Simulation summary

CuAu-ordered GaAs0.5Sb0.5 [No. 115]
functional: r2SCAN
calculated band gap: 0.2 eV
experiment: GaAs0.5Sb0.5 (alloy, F-43m): band gap = 0.81 eV

ordered GeS0.25Se0.75 [No. 6], +1.2% [100] uniaxial strain
functional: LDA
volume: 21 Å³ per atom

MoSSe, 2D form
functional: PBE
remark: doubtful
ionization energy: 5.2 eV

α-CdSO4 [No. 31], (100) biaxial strain, ε = +1%
functional: PBE
energy relative to the unstrained cell: 0.153 meV/atom
mean in-plane stress, positive in tension: 0.535 GPa

Sb2S3, sheet
functional: optB88-vdW
ionization energy: 6.4 eV

HgGaO2 [P4mm]
functional: MACE-MPA-0 (machine-learned potential)
remark: doubtful: it includes the strain energy of another functional's geometry
formation energy: -0.7 eV per atom

HgMnAl4Se8 [No. 216]
functional: PBEsol
remark: not the ground state
density: 5.338 g/cm³
mean distance to the nearest neighbour: 2.537 Å
lattice constant a: 10.74 Å
mean distance from the Mn site to its 4 nearest neighbours: 2.504 Å

SnGeSi2O8 [C2], -2% biaxial strain in the (010) plane
functional: r2SCAN
energy relative to the unstrained cell: 2.072 meV/atom
mean in-plane stress, positive in tension: -0.788 GPa

ordered GaP0.5As0.5 [No. 156]
functional: HSE06
calculated band gap: 1.6 eV
experiment: GaP0.5As0.5 (alloy, F-43m): band gap = 2.05 eV

ordered WSe1.75S0.25 [No. 8]
functional: HSE06@PBE
calculated band gap: 1.3 eV

Sb2Te3, 2D form, under an in-plane biaxial strain of -1.5%
functional: MACE-MPA-0+D3(BJ) (machine-learned potential)
remark: without LO-TO splitting
highest zone-center phonon: 184 cm⁻¹

Na3Co4Ge4 [No. 217]
functional: PBE
lattice constant a: 7.221 Å

In3PAsSb [No. 156]
functional: MACE-MPA-0 (machine-learned potential)
lowest optical phonon at the zone centre (negative if imaginary): 33.20 cm⁻¹

Na5PF2 [No. 123], P = 9 GPa
functional: PBE+D3(BJ)
remark: doubtful
density of states within about 0.2 eV of the Fermi level: 0.110 states/eV per atom

Rb2MnSnO3 [No. 62]
functional: PBE+U
volume: 24 Å³ per atom

K3Cl2Br [No. 164], (0001) biaxial strain, ε = -2%
functional: PBE
electron effective mass: 0.39 electron masses

SnO, 2D form
functional: PBEsol
ionization energy: 5.4 eV

MgSnN2 [R3m], +1% uniaxial strain along [0001]
functional: SevenNet-0+D3(BJ) (machine-learned potential)
remark: without LO-TO splitting
highest zone-center phonon: 641 cm⁻¹

CaMn2P2 [No. 164], spin-paired calculation
functional: LDA
calculated band gap: 0.0 eV

CoRuSi2 [No. 99], P = 6 GPa
functional: PBEsol
density of states within about 0.2 eV of the Fermi level: 0.592 states/eV per atom
mean Fermi velocity: 2.784 10⁵ m/s

ordered Ba0.5Sr0.5Hf0.5Zr0.5O3 [No. 216]
functional: PBE
formation energy: -3.3 eV per atom

α-NaVO3
functional: PBEsol
shortest distance from O to its first shell of neighbours: 1.642 Å
longest distance from O to its first shell of neighbours: 1.801 Å

cubic SrTiO3 [Pm-3m], -1% biaxial strain in the (111) plane
functional: PBE
calculated smallest direct gap: 2.142 eV
experiment: unstrained SrTiO3 (perovskite, Pm-3m): smallest direct gap = 3.75 eV (ellipsometry)

AgAu3O2 [No. 166]
functional: PBE+D3(BJ)
electron effective mass: 0.80 electron masses